DFT results

ordered InTe0.5S0.5 (R-3m), at 0.5 GPa | PET-OMat-S (machine-learned potential) | volume 27 Å³/atom
ordered WS0.5Se1.5 (P-6m2), -1% uniaxial deformation along [11-20] | PBE+D3(BJ) | volume 19 Å³/atom
BiO3Ru (R3c) | PBE | volume 12 Å³/atom
GeSiO4 (C2), -1.2% biaxial strain in the (001) plane | rigid-ion Morse (force field) | volume 17 Å³/atom
CdLi2O4Si (C2/m), biaxially strained by -2.4% in the (001) plane | PET-OMAD-S (machine-learned potential) | volume 9 Å³/atom; vs experiment: unstrained CdLi2O4Si (Pnma): volume = 11.11 Å³/atom (diffraction)
GeSn2Te3 (P-3m1), +1.6% uniaxial deformation along [1-100] | PBE | volume 31 Å³/atom
GeSc2Te4 (I-4m2) | CHGNet 0.3.0 (machine-learned potential) | volume 29 Å³/atom
cubic perovskite F3KNi | PBE (remark: not the ground state) | volume 13 Å³/atom
AsIZn2 (R3m) | PBEsol | volume 27 Å³/atom
ordered ZnS0.875Se0.125 (P3m1), at 15 GPa | PBEsol | volume 17 Å³/atom
rock-salt AlAs (Fm-3m) | MACE-MPA-0 (machine-learned potential) | volume 18 Å³/atom; vs experiment: AlAs (F-43m): volume = 22.67 Å³/atom (diffraction)
NbP (F-43m) | PBE | volume 22 Å³/atom
NaO2Sb (R-3m), at 4.5 GPa | PET-OMat-S+D3(BJ) (machine-learned potential) | volume 13 Å³/atom
NaCl-type BrLi | PBE+D3 | volume 20 Å³/atom; vs experiment: volume = 20.81 Å³/atom (diffraction)
AlBN2 (P3m1), at 10 GPa | MACE-MPA-0 (machine-learned potential) | volume 8 Å³/atom
Ag8RbY (C2/m) | PBE | volume 23 Å³/atom
AlGaIn4S3Se3 (Cm), biaxially strained by -2% in the (001) plane | SevenNet-l3i5+D3(BJ) (machine-learned potential) (remark: doubtful: it relaxed to a cell whose proportions differ from the given one's by over 8%) | volume 22 Å³/atom
O2SnZn (Pm) | PBE+D3(BJ) | volume 15 Å³/atom
ordered In0.75Ga0.25As0.25Sb0.75 (Pmm2) | PET-OMat-S (machine-learned potential) | volume 33 Å³/atom
ordered HgMn2Se2.5Te0.5 (P3m1) | r²SCAN | volume 28 Å³/atom
argutite (GeO2), biaxially strained by -0.5% in the (001) plane | PBEsol | volume 9 Å³/atom; vs experiment: unstrained GeO2 (P42/mnm): volume = 9.22 Å³/atom (diffraction)
CaCu5-type Co5La (P6/mmm) | PBEsol | volume 14 Å³/atom; vs experiment: volume = 14.96 Å³/atom (diffraction)
ordered Hg0.4Mg0.6S0.4Se0.6 (R3m) | PBEsol | volume 26 Å³/atom
orthorhombic ZnGeN2 (Pna21), +1.2% biaxial strain in the (010) plane | PBE | volume 12 Å³/atom; vs experiment: unstrained ZnGeN2 (Pna21): volume = 11.40 Å³/atom (diffraction)
Bi2Te3 (R-3m) | PBE+D3(BJ) | volume 33 Å³/atom; vs experiment: volume = 33.95 Å³/atom (diffraction)
AgBiBr5Cs2I (I4mm), at 4 GPa | PBE | volume 34 Å³/atom
Ni6BSi2 (P-62m), +0.8% biaxial strain in the (10-10) plane | LDA | volume 10 Å³/atom; vs experiment: unstrained Ni6BSi2 (P-62m): volume = 10.38 Å³/atom (diffraction)
SnPbO2 (Cmc21) | rev-vdW-DF2 | volume 18 Å³/atom
S3SbTl3 (R3m) | PBEsol | volume 27 Å³/atom
La2MnSi2 (Pbam) | PBE | volume 24 Å³/atom
B2Mg3O6 (Pnnm) | PBEsol | volume 9 Å³/atom; vs experiment: volume = 9.29 Å³/atom (diffraction)
BaCrNiO4 (Pmmn) | PBE+U | volume 14 Å³/atom